First-principles data

Q: What does PBEsol give for Pt5Ag in P4/mmm (+1.6% biaxial strain in the (100) plane, other dimensions held)?
A: The theoretical band gap is 0.00 eV.

Task: estimate the PET-OMAD-S (machine-learned potential) result for Al₅Pt₂Ti in I4/mmm (+1.2% strain applied along the [100] axis).
Answer: strain energy 0.890 meV atom⁻¹ and axial stress under uniaxial loading (tensile positive) 1.665 GPa

Task: estimate the r2SCAN result for Ta₃N₅ in Cmcm (+1.5% strain applied along the [001] axis).
Answer: a-axis length 3.860 angstrom, b lattice parameter 10.26 angstrom, c-axis length 10.46 angstrom, mass density 9.828 g/cm³, nearest-neighbor distance averaged over all atoms 1.997 angstrom and d_min(N–first shell) 1.952 angstrom
When Ta3N5 (Cmcm) is measured, a = 3.893, b = 10.264, c = 10.264 Å (diffraction, on the paper's own axes). When unstrained Ta3N5 (Cmcm) is measured, the density is 9.85 g/cm³.

Task: estimate the PBEsol result for Ni₅CoFe₆ in P2/m.
Answer: a-axis length 6.074 angstrom, b lattice parameter 2.472 angstrom, c-axis length 8.604 angstrom, mass density 8.838 g/cm³, nearest-neighbor distance averaged over all atoms 2.469 angstrom and lattice angle β of the conventional cell 90.20 °

Q: What does PBEsol give for PbMn2Cl6 in P-31m (+2% uniaxial strain along [0001], other dimensions held)?
A: The maximum spin magnetic moment on a single atom is 4.405 Bohr magnetons, the spin-orbit-induced magnetic anisotropy energy (positive for an easy axis) is -0.042 meV atom⁻¹, the magnetocrystalline anisotropy energy density (positive for an easy axis) is -0.269 MJ/m³, the μ_orb of the most magnetic element is 0.005 Bohr magnetons, the strain energy is 1.080 meV atom⁻¹ and the axial stress under uniaxial loading (tensile positive) is 0.872 GPa.

Task: estimate the PBEsol result for NiPd₂WGe₂ in P4̄m2 (P = 12 GPa).
Answer: D(E) averaged from about 0.2 eV below to about 0.2 eV above EF 0.992 states/eV per atom

Task: estimate the r2SCAN result for CrMn₂ZnO₆ in R3.
Answer: maximum spin magnetic moment on a single atom 3.407 Bohr magnetons

Task: estimate the r2SCAN result for Hf₄N in Cmce.
Answer: mean atomic volume 18.4 A^3/atom

Q: What does SevenNet-0 (machine-learned potential) give for La2Li2HfZrPt4 in C222 (remark: without LO-TO splitting)?
A: The maximum zone-center phonon frequency (no LO-TO splitting) is 372 cm⁻¹.

Q: What does PBEsol give for Ti₃S in P6₃22?
A: The mean atomic volume is 16.6 A^3/atom.

Task: estimate the PET-OMat-S (machine-learned potential) result for Rh₂Pd₃PtFe₂ in Pmmm.
Answer: Voigt–Reuss–Hill shear modulus 80.37 GPa, VRH-averaged elastic modulus E 204.0 GPa, Poisson's ratio (Voigt–Reuss–Hill average) 0.269, speed of sound (longitudinal, polycrystalline) 4.599 km s⁻¹, polycrystalline shear wave velocity 2.586 km s⁻¹ and elastic Debye temperature θD 352.4 K

Task: estimate the PBEsol result for PtCu6Ga in P-6m2.
Answer: mean atomic volume 12.2 A^3/atom

Task: estimate the PBEsol result for Ni₄PdPt₃ in P4mm.
Answer: total magnetic moment per atom 0.49 μB/atom

Q: What does PET-OMat-S (machine-learned potential) give for Co2TaSi2 in I4/mmm (-1.2% biaxial strain in the (100) plane)?
A: The mean atomic volume is 12.6 A^3/atom.

Task: estimate the r2SCAN result for Ag₂CaSrAsP in P3̄m1 (+3% isotropic strain within the (0001) plane).
Answer: strain energy 20.66 meV atom⁻¹ and mean in-plane stress (negative in compression) 4.615 GPa

Task: estimate the r²SCAN+D3(BJ) result for CH₃Cl in P2₁/c (P = 4 GPa).
Answer: mean atomic volume 9.4 A^3/atom

Q: What does PBEsol give for GaMnSc in P4/nmm?
A: The mean atomic volume is 16.5 A^3/atom.

Q: What does r2SCAN give for AgNb₅ in Cmmm (+0.8% strain applied along the [001] axis)?
A: The longest Ag bond length in the first coordination shell is 3.398 angstrom and the average transverse strain is -0.294 %.

Q: What does CHGNet 0.3.0 (machine-learned potential) give for TlNiGaF6 in P312 (remark: without LO-TO splitting)?
A: The maximum zone-center phonon frequency (no LO-TO splitting) is 424 cm⁻¹.

Task: estimate the r2SCAN result for In₄Ni₂Pt in R3̄m.
Answer: D(E) averaged from about 0.2 eV below to about 0.2 eV above EF 0.530 states/eV per atom

Task: estimate the PBEsol result for ordered SnS₀.₂Se₀.₈ in I4/m.
Answer: enthalpy of formation -0.44 eV per atom

Task: estimate the r2SCAN result for In₂Ca in R3̄m.
Answer: mass density 5.038 g/cm³, nearest-neighbor distance averaged over all atoms 3.110 angstrom, a-axis length 3.857 angstrom, c-axis length 20.70 angstrom and ⟨dNN⟩ (In site, 7-fold coordination) 3.257 angstrom

Task: estimate the HSEsol result for tetragonal YSi₂.
Answer: D(E) averaged from about 0.2 eV below to about 0.2 eV above EF 0.344 states/eV per atom

Q: What does HSE06+D3 give for Pb₄H₆Cl₁₀Si₄ in P1̄?
A: The mean atomic volume is 27.8 A^3/atom.